First-principles data

Within DFT (PBEsol), the (001) surface of Ti2WGe6 in C222 (13.4 Å film) is found to have an electronic DOS in a window of about ±0.2 eV centered on the Fermi energy of 0.634 states/eV per atom. Within GLLB-SC, rhombohedral ordered GeSe0.25S0.75 in R3m, No. 160 is found to have a conduction-band effective mass of 0.34 m_e. orthorhombic ordered PtGe0.5Si0.5 in Pmma, No. 51 was studied in r2SCAN+rVV10, where its electronic DOS in a window of about ±0.2 eV centered on the Fermi energy equals 0.168 states/eV per atom. Neutral Vac_Ba in orthorhombic Ba2SnTiO6 in Amm2, No. 38 (30-atom cell, from the pure elements) was studied in DFT (r2SCAN) (remark: doubtful: it includes the strain energy of another functional's geometry), where its E_form equals 10.09 eV. In the lab, PdSe2 (puckered pentagonal layered, Pbca) shows a work function of 4.88 eV (film, 20 layers, Kelvin probe force microscopy). Within DFT (PBEsol), the (010) facet of cubic PdSe2 (12.5 Å film) is found to have a work function φ of 5.01 eV. Within DFT (r2SCAN), the (110) facet of tetragonal TaO2 in I41/amd, No. 141 (4.3 Å film) is found to have a work function φ of 3.22 eV. The (100) facet of orthorhombic VOTe in Cmmm, No. 65 (6.4 Å film) was studied in DFT (PBE), where its γ_surf equals 0.09 J m-2. The (010) surface of TaNbP2 in Imm2 (10.0 Å film) was studied in hybrid DFT (HSE06), where its work function φ equals 4.90 eV. Within PBE+rVV10L, a nanosheet of rhombohedral Pt2PBr in R3m, No. 160 (2 layers) is found to have a calculated bandgap of 0.18 eV. monoclinic K4CuAlF8 in C2/m, No. 12 was studied in SevenNet-l3i5 (machine-learned potential), where its heat of formation equals -2.81 eV atom⁻¹. A nanosheet of NbW3Te6S2 was studied in DFT (r2SCAN), where its heat of formation equals -0.35 eV atom⁻¹. The (11-20) surface of InGa2PAs2 in P3m1 (6.1 Å film) was studied in DFT (PBEsol), where its calculated lowest direct bandgap equals 0.633 eV. Within PBE+U, N_O (site 2 of 2) in tetragonal SrTiO3 in P4/mmm, No. 123 (under +1.5% of biaxial strain in the (001) plane, 1 in 18) is found to have a M_tot per cell of 1 μ_B and a max. atomic spin moment ms of 0.662 μ_B. The (010) facet of marcasite-type NiSb2 (9.4 Å film) was studied in DFT (r2SCAN), where its calculated bandgap equals 0.00 eV. awaruite (Ni3Fe) was studied in DFT-LDA (remark: doubtful), where its electronic DOS in a window of about ±0.4 eV centered on the Fermi energy equals 0.973 states/eV per atom. In experiments on bulk AgInSe2 (chalcopyrite, I-42d), the band gap is 1.2 eV (direct). The (100) facet of tetragonal AgInSe2 in P4/nmm, No. 129 (7.9 Å film) was studied in DFT (PBEsol), where its calculated bandgap equals 0.16 eV.